Within PBE0, SnMg2SiN4 (space group I-4) is found to have a calculated smallest valence-to-conduction band gap at the same k-point of 4.415 eV.
Within DFT (PBEsol), Föppl-structure lithium peroxide (+1.6% [11-20] uniaxial strain, lateral dimensions fixed) is found to have a calculated smallest valence-to-conduction band gap at the same k-point of 1.986 eV. Experimentally, unstrained LiO (P63/mmc) has an optical gap of 3.0 eV (powder, 295 K, UV/Vis diffuse reflectance).
Within r2SCAN0, Al2InSb3 (space group P1) (+4.5% [001] uniaxial strain, lateral dimensions fixed) is found to have a calculated smallest valence-to-conduction band gap at the same k-point of 1.977 eV.
CdPbSSe (space group R3m) (at 4 GPa) was studied in HSE06@PBE, where its calculated smallest valence-to-conduction band gap at the same k-point equals 1.377 eV.
Ga7P5As2 (space group R3m) (+3% (10-10) biaxial strain) was studied in HSE06 hybrid DFT, where its calculated smallest valence-to-conduction band gap at the same k-point equals 1.311 eV.
TiSiO4 (titanium orthosilicate) (space group P2) was studied in DFT (PBE), where its calculated smallest valence-to-conduction band gap at the same k-point equals 3.851 eV.
CaZrO3 (calcium zirconate) (space group Pnma) was studied in HSE06@PBE, where its calculated smallest valence-to-conduction band gap at the same k-point equals 6.087 eV.
Within LAK, Cd2CaSb2 (space group P-3m1) is found to have a calculated smallest valence-to-conduction band gap at the same k-point of 0.822 eV.
Sb2Te3 (antimony telluride) (space group Pnma) (uniaxial [001] strain of -1.2%) was studied in optB88-vdW, where its calculated smallest valence-to-conduction band gap at the same k-point equals 0.380 eV.
A sheet of BiSbSeTe2 was studied in GLLB-SC, where its calculated smallest valence-to-conduction band gap at the same k-point equals 1.540 eV.
NbTaNa2O6 (space group R3) (+1.5% [1-100]/[0001] shear strain) was studied in PBE0@PBE, where its calculated smallest valence-to-conduction band gap at the same k-point equals 7.042 eV.
cubic LaAlO3 (space group Pm-3m) (on the lattice of YAlO3) was studied in DFT-LDA, where its calculated smallest valence-to-conduction band gap at the same k-point equals 3.425 eV. In the lab, unstrained LaAlO3 (R-3c) shows a band gap of 5.6 eV (single crystal, optical measurement).
HfO2 (hafnium oxide) (space group P42/mnm) (in the TiO2 lattice) was studied in HSE06 hybrid DFT, where its calculated smallest valence-to-conduction band gap at the same k-point equals 5.779 eV. When unstrained HfO2 (monoclinic, P21/c) is measured, the smallest direct gap is 5.61 eV (powder, 300 K, diffuse reflectance).
TiZrBa2O6 (space group P4/mmm) ((110) in-plane biaxial strain of -2.4%, no out-of-plane cell relaxation) was studied in AM05, where its calculated smallest valence-to-conduction band gap at the same k-point equals 2.336 eV.
Within PBEsol0, In5P2As2Sb (space group I-4m2) is found to have a calculated smallest valence-to-conduction band gap at the same k-point of 0.966 eV.
Within HSE06@PBE, SnGeSi4N8 (space group Pm) ((001) in-plane biaxial strain of +3%, no out-of-plane cell relaxation) is found to have a calculated smallest valence-to-conduction band gap at the same k-point of 3.788 eV.